With PET-OMAD-S (machine-learned potential), we obtain for Cu2HgGeSe2Te2 (Fmm2) (+1.6% biaxial strain in the (010) plane) (remark: without LO-TO splitting) an ω<sub>max</sub>(Γ) of 225 cm^-1. With HSE06, we obtain for CrB-type ScSi (-3% uniaxial strain parallel to [010]) (remark: without LO-TO splitting) an ω<sub>max</sub>(Γ) of 419 cm^-1. Calculations on Zr<sub>2</sub>TiSi<sub>2</sub> (P4/mbm, No. 127) with r2SCAN-L yield a N(E) within ~0.2 eV of E<sub>F</sub> of 0.983 states/eV per atom. Calculations on AlInCdSe<sub>3</sub>Te (P1, No. 1) with PET-OMat-S (machine-learned potential) yield a bulk modulus of 27 GPa. With r2SCAN, we obtain for Pd<sub>2</sub>NbTi<sub>3</sub> (P4/mmm, No. 123) a bulk modulus of 154 GPa. Calculations on Fr<sub>2</sub>AsCl<sub>5</sub> (I4mm, No. 107) with r2SCAN+SOC (remark: doubtful) yield an average electron effective mass of 1.84 mₑ. With PET-OMat-S (machine-learned potential), we obtain for Cu<sub>2</sub>Sr<sub>2</sub>GeSi (P4mm, No. 99) a V/N of 22.4 Å³ per atom. With evGW0@PBEsol, we obtain for Al<sub>2</sub>BaSiSe<sub>6</sub> (P1, No. 1) (+2.4% isotropic strain within the (010) plane) a calculated min. direct gap of 3.869 eV. As measured, IrMo (Pmma) has a volume of 14.64 Å³/atom (diffraction). Calculations on IrMo (Cmmm, No. 65) with r2SCAN+SOC yield a V/N of 14.9 Å³ per atom. Experimentally, ZnO (P63mc) has a band gap of 3.37 eV (wurtzite). With HSE06, we obtain for ZnO a calculated electronic band gap of 2.53 eV. With PBEsol+D3(BJ), we obtain for RbNa2CuS2 (I4/mmm) (remark: doubtful) a harmonic average of the effective mass of holes over crystal directions of 1.536 mₑ. With SOGGA, we obtain for MgGe<sub>3</sub>S<sub>2</sub>Se<sub>2</sub> (R-3m, No. 166) a V/N of 19.7 Å³ per atom.